Computed values

crystal & space group & case & method & remark & calculated energy band gap [eV] & expt. \\
\hline
tetragonal VTaS5 & I4mm & pressurized to 3 GPa & TPSS & - & 0.00 & - \\
B4NPAs2 & Pmm2 & - & HSE03 & - & 0.00 & - \\
rhombohedral ordered Hf0.8Zr0.2C & R-3m & +2% (0001) biaxial strain, out-of-plane dimension fixed & DFT-PBEsol & - & 0.00 & - \\
monoclinic Ti4ZrHfN6 & C2 & [001], [010] shear strain component = +3.38% & LAK & - & 0.00 & - \\
Ge3Si3N8 & P-6 & +1.5% biaxial strain in the (0001) plane, other dimensions held & DFT-PBEsol & - & 2.58 & - \\
monoclinic VNb3O8 & C2/m & - & DFT-PBEsol & - & 0.00 & - \\
tetragonal ordered PbS0.5Se0.5 & P4/mmm & pressurized to 2 GPa & PBE+SOC & doubtful: the gap is so narrow that the bands may be crossed or inverted & 0.05 & PbS0.5Se0.5 (alloy, Fm-3m) at ambient pressure: band gap = 0.33 eV (300 K) \\
AgC12 & - & 2D slab & DFT-PBEsol & - & 0.00 & - \\
monoclinic TaHfN & Pm & - & WC & - & 0.00 & - \\
CdAs & Fm-3m & - & LAK & - & 0.00 & - \\
monoclinic Pd3As2Se2 & C2/m & [010], [001] shear strain component = +3.6% & optB88-vdW & - & 0.00 & - \\
orthorhombic Ni2Si & Pnma & -3% (001) biaxial strain & DFT-PBEsol & - & 0.00 & unstrained Ni2Si (Pnma): band gap = 0 eV (metallic, no gap) \\
orthorhombic ZnCd2SeTe2 & Imm2 & - & HSE06@PBE & - & 1.29 & - \\
monoclinic SnAl2Ga2O8 & C2/m & uniaxial ε_[001] = +3%, ε⊥ = 0 & mBJ & - & 4.14 & - \\
trigonal NbMo2TiS8 & P3m1 & - & optB88-vdW & - & 0.00 & - \\
rhombohedral Al2CuNi & R3m & same cell size and shape as AgCuAl2 & DFT-PBE & - & 0.00 & - \\
monoclinic Nb2VHfN4 & P2/m & +1.6% (100) biaxial strain & WC & - & 0.00 & - \\
tetragonal MgCu3PdV3 & P4mm & - & DFT-PBE & - & 0.00 & - \\
trigonal Ge5Si2C & P3m1 & uniaxial strain ε = +1.5% along [11-20] & DFT-PBE & - & 0.00 & - \\
tetragonal ordered GaSb0.25As0.5P0.25 & P-42m & +3% (001) biaxial strain, out-of-plane dimension fixed & DFT-PBEsol & - & 0.00 & - \\
cubic ZrBaO3 & - & - & DFT (LDA) & - & 3.04 & band gap = 5.0 eV (perovskite, powder, optical spectroscopy) \\
monoclinic ordered In0.75Ga0.25P0.5As0.5 & Cm & uniaxial ε_[010] = +1%, ε⊥ = 0 & HSE06@PBE & - & 0.80 & - \\
rhombohedral Cr2O3 & R-3c & +2% (10-10) biaxial strain & DFT-HSE06 & - & 4.37 & unstrained Cr2O3 (R-3c): band gap = 3.3 eV (crystalline) \\
triclinic SnPb5S4Se2 & P1 & +1% (001) biaxial strain & DFT (LDA) & doubtful: the gap is so narrow that the bands may be crossed or inverted & 0.13 & - \\